Calculated properties

crystal	symmetry	system	experiment	functional	remark	result
HfO2	Pca21	-4.5% uniaxial strain along [001]	unstrained HfO2 (tetragonal, P42/nmc): density 10010 kg/m³, or 10.01 g/cm³	r2SCAN	-	a-axis length 5.269 Å; lattice parameter b 5.060 Å; unit-cell edge length c 4.811 Å; theoretical density 10.90 g cm⁻³; mean nearest-neighbour distance 2.048 Å; min. O–1NN distance 2.025 Å
Se (elemental selenium)	P3₁21, trigonal	-	a = 4.364, c = 4.959 Å (metallic, hexagonal A8, 298 K)	rev-vdW-DF2	doubtful	a-axis length 4.113 Å; unit-cell edge length c 5.165 Å; mean nearest-neighbour distance 2.459 Å; min. Se–1NN distance 2.459 Å; longest center-to-vertex distance in the Se coordination polyhedron 2.459 Å
HfScYMgO₆	R3, rhombohedral	-2.4% (0001) biaxial strain	-	r2SCAN	-	a-axis length 5.308 Å; unit-cell edge length c 14.50 Å; theoretical density 6.091 g cm⁻³; mean nearest-neighbour distance 2.042 Å; min. Hf–1NN distance 2.019 Å; longest center-to-vertex distance in the Hf coordination polyhedron 2.150 Å
CuAu₃Hf₂	P4mm, tetragonal	-	-	r2SCAN	-	a-axis length 3.491 Å; unit-cell edge length c 8.646 Å; theoretical density 15.94 g cm⁻³; mean nearest-neighbour distance 2.796 Å
Zr₃C₂P	P6₃/mmc, hexagonal	-	-	r2SCAN	-	a-axis length 3.425 Å; unit-cell edge length c 17.58 Å; theoretical density 6.112 g cm⁻³; mean nearest-neighbour distance 2.396 Å
NbRb₃SeTe₃	R3m, rhombohedral	-2.4% (0001) biaxial strain	-	r2SCAN	-	a-axis length 12.31 Å; unit-cell edge length c 7.490 Å; theoretical density 4.109 g cm⁻³; mean nearest-neighbour distance 2.831 Å; min. Se–1NN distance 2.373 Å; longest center-to-vertex distance in the Se coordination polyhedron 2.373 Å
PbO₂ (plumbic oxide)	Pnnm, orthorhombic	-	PbO2 (plattnerite, P42/mnm): density 9.64 g/cm³	PBEsol	-	a-axis length 4.983 Å; lattice parameter b 5.008 Å; unit-cell edge length c 3.410 Å; theoretical density 9.334 g cm⁻³; mean nearest-neighbour distance 2.174 Å; min. Pb–1NN distance 2.174 Å
NiPt₂Co	P1̄, triclinic	-	-	PBEsol	-	a-axis length 2.672 Å; lattice parameter b 4.492 Å; unit-cell edge length c 4.637 Å; theoretical density 16.15 g cm⁻³; mean nearest-neighbour distance 2.611 Å; mean Ni–neighbor distance (12 nearest neighbors) 2.644 Å
NbTaO₂Br₄I₂	Cm, monoclinic	-0.8% uniaxial strain parallel to [001]	-	r2SCAN+D3(BJ)	-	a-axis length 14.02 Å; lattice parameter b 3.834 Å; unit-cell edge length c 11.99 Å; theoretical density 5.229 g cm⁻³; mean nearest-neighbour distance 2.327 Å; min. Br–1NN distance 2.436 Å
SrPdP	I41md	-	-	r2SCAN	-	a-axis length 4.248 Å; unit-cell edge length c 14.42 Å; theoretical density 5.743 g cm⁻³; mean nearest-neighbour distance 2.674 Å; min. Sr–1NN distance 3.196 Å; longest center-to-vertex distance in the Sr coordination polyhedron 3.241 Å
3R-tantalum disulphide	-	-3% uniaxial strain parallel to [0001]	unstrained TaS2 (3-layer polytype, R3m): a = 3.32, c = 17.94 Å (powder X-ray diffraction); unstrained TaS2 (hexagonal): density 6.86 g/cm³ (298 K)	r2SCAN+D3(BJ)	-	a-axis length 3.323 Å; unit-cell edge length c 17.76 Å; theoretical density 7.189 g cm⁻³; mean nearest-neighbour distance 2.463 Å; min. Ta–1NN distance 2.462 Å; longest center-to-vertex distance in the Ta coordination polyhedron 2.465 Å
SnPb₃Te₄	P4/mmm, tetragonal	-	-	r2SCAN	-	a-axis length 4.590 Å; unit-cell edge length c 13.02 Å; theoretical density 7.572 g cm⁻³; mean nearest-neighbour distance 3.230 Å
ZrSnCl₆	R3̄, rhombohedral	-	-	HSE06	-	a-axis length 6.666 Å; unit-cell edge length c 18.23 Å; theoretical density 3.001 g cm⁻³; mean nearest-neighbour distance 2.521 Å; min. Zr–1NN distance 2.472 Å; longest center-to-vertex distance in the Zr coordination polyhedron 2.472 Å
MoN2	P-6m2	at 4 GPa	-	r2SCAN	-	a-axis length 2.896 Å; unit-cell edge length c 3.873 Å; theoretical density 7.319 g cm⁻³; mean nearest-neighbour distance 1.621 Å; min. Mo–1NN distance 2.082 Å; longest center-to-vertex distance in the Mo coordination polyhedron 2.082 Å
CdTaI₄	C2/m, monoclinic	-	-	r2SCAN+D3(BJ)	-	a-axis length 14.85 Å; lattice parameter b 3.855 Å; unit-cell edge length c 7.936 Å; lattice angle β of the conventional cell 116.4 °
Ni₂HfSi₂	I4/mmm, tetragonal	-2% uniaxial strain parallel to [001]	-	r2SCAN	-	a-axis length 3.755 Å; unit-cell edge length c 9.428 Å; theoretical density 8.797 g cm⁻³; mean nearest-neighbour distance 2.367 Å; min. Hf–1NN distance 2.890 Å; longest center-to-vertex distance in the Hf coordination polyhedron 3.013 Å
delafossite silver aluminium oxide	R3̄m, rhombohedral	-	a = 2.89, c = 18.27 Å (3-layer polytype, powder)	r2SCAN	-	a-axis length 2.879 Å; unit-cell edge length c 18.38 Å; theoretical density 6.298 g cm⁻³; mean nearest-neighbour distance 1.965 Å; min. Al–1NN distance 1.917 Å; longest center-to-vertex distance in the Al coordination polyhedron 1.917 Å
Lu₄S₃O₄	Amm2, orthorhombic	-	-	HSE06	-	a-axis length 8.059 Å; lattice parameter b 3.690 Å; unit-cell edge length c 11.87 Å; theoretical density 8.097 g cm⁻³; mean nearest-neighbour distance 2.234 Å; mean Lu–neighbor distance (4 nearest neighbors) 2.204 Å
Ga₂InScN₄	R3̄m, rhombohedral	+2.4% (0001) biaxial strain	-	PBEsol	-	a-axis length 3.196 Å; unit-cell edge length c 29.89 Å; theoretical density 6.695 g cm⁻³; mean nearest-neighbour distance 2.204 Å; min. Sc–1NN distance 2.228 Å; longest center-to-vertex distance in the Sc coordination polyhedron 2.228 Å
AlGaAsSb	R3m, rhombohedral	-2% (0001) biaxial strain	-	r2SCAN	-	a-axis length 4.113 Å; unit-cell edge length c 20.75 Å; theoretical density 4.807 g cm⁻³; mean nearest-neighbour distance 2.500 Å; min. Al–1NN distance 2.456 Å; longest center-to-vertex distance in the Al coordination polyhedron 2.587 Å
GaLaSe₂	P2₁, monoclinic	-	-	PBEsol	-	a-axis length 4.054 Å; lattice parameter b 6.834 Å; unit-cell edge length c 7.201 Å; theoretical density 6.352 g cm⁻³; mean nearest-neighbour distance 2.707 Å; lattice angle β of the conventional cell 106.2 °
SnZrRa₂O₆	Fm3̄m, cubic	-	-	r2SCAN	-	a-axis length 8.419 Å; theoretical density 8.436 g cm⁻³; mean nearest-neighbour distance 2.273 Å; min. Ra–1NN distance 2.977 Å; longest center-to-vertex distance in the Ra coordination polyhedron 2.977 Å
Pt₂TiSe₆	P3̄m1, trigonal	4 GPa	-	r2SCAN+D3(BJ)	-	a-axis length 3.646 Å; unit-cell edge length c 15.52 Å; theoretical density 8.475 g cm⁻³; mean nearest-neighbour distance 2.508 Å; min. Se–1NN distance 2.480 Å; longest center-to-vertex distance in the Se coordination polyhedron 2.560 Å
SrSnO₃ (strontium tin oxide)	Cmcm, orthorhombic	-	SrSnO3 (perovskite, Pnma): density 6.434 g/cm³ (from unit-cell volume)	HSE06	-	a-axis length 3.181 Å; lattice parameter b 10.78 Å; unit-cell edge length c 7.686 Å; theoretical density 6.406 g cm⁻³; mean nearest-neighbour distance 2.162 Å
Mg2Zn3O5	I-4m2	at 6 GPa	-	r2SCAN	-	a-axis length 3.193 Å; unit-cell edge length c 22.34 Å; theoretical density 4.735 g cm⁻³; mean nearest-neighbour distance 1.945 Å; min. Zn–1NN distance 1.953 Å; longest center-to-vertex distance in the Zn coordination polyhedron 1.956 Å
Al₂Ga₃BAs₆	P3m1, trigonal	-0.8% (0001) biaxial strain	-	HSE06	-	a-axis length 3.889 Å; unit-cell edge length c 19.35 Å; theoretical density 4.738 g cm⁻³; mean nearest-neighbour distance 2.347 Å; min. As–1NN distance 2.063 Å; longest center-to-vertex distance in the As coordination polyhedron 2.468 Å
PbPdF₆	R3̄, rhombohedral	-	-	r2SCAN	doubtful: two programs disagree under PBEsol	a-axis length 5.309 Å
C54 titanium disilicide	-	-	a = 4.8, b = 8.27, c = 8.55 Å (quoted from Rosenkranz and Frommeyer, on the paper's own axes), density 4.126 g/cm³ (C54, X-ray)	r2SCAN	-	a-axis length 4.781 Å; lattice parameter b 8.232 Å; unit-cell edge length c 8.516 Å; theoretical density 4.123 g cm⁻³; mean nearest-neighbour distance 2.528 Å; min. Ti–1NN distance 2.545 Å
YLiTe₂	P3̄m1, trigonal	-	-	r2SCAN	-	a-axis length 4.305 Å; unit-cell edge length c 7.160 Å; theoretical density 5.073 g cm⁻³; mean nearest-neighbour distance 3.052 Å
Zn₅S₃SeTe	R3m, rhombohedral	+1.5% (101̄0) biaxial strain	-	r2SCAN	-	a-axis length 3.936 Å; unit-cell edge length c 49.20 Å; theoretical density 4.691 g cm⁻³; mean nearest-neighbour distance 2.394 Å; min. Se–1NN distance 2.445 Å; longest center-to-vertex distance in the Se coordination polyhedron 2.479 Å
CuScO₂	C2/m, monoclinic	-	-	HSE06	-	a-axis length 5.582 Å; lattice parameter b 3.223 Å; unit-cell edge length c 5.982 Å; theoretical density 4.563 g cm⁻³; mean nearest-neighbour distance 1.903 Å; mean Sc–neighbor distance (6 nearest neighbors) 2.117 Å
Li₃Cs₂I₅	C2/m, monoclinic	8 GPa	Li3Cs2I5 (C2/m): a = 16.668, b = 4.721, c = 10.987 Å (on the paper's own axes)	PBEsol	-	a-axis length 15.38 Å; lattice parameter b 4.133 Å; unit-cell edge length c 9.538 Å; theoretical density 5.537 g cm⁻³; mean nearest-neighbour distance 2.735 Å; min. Li–1NN distance 2.523 Å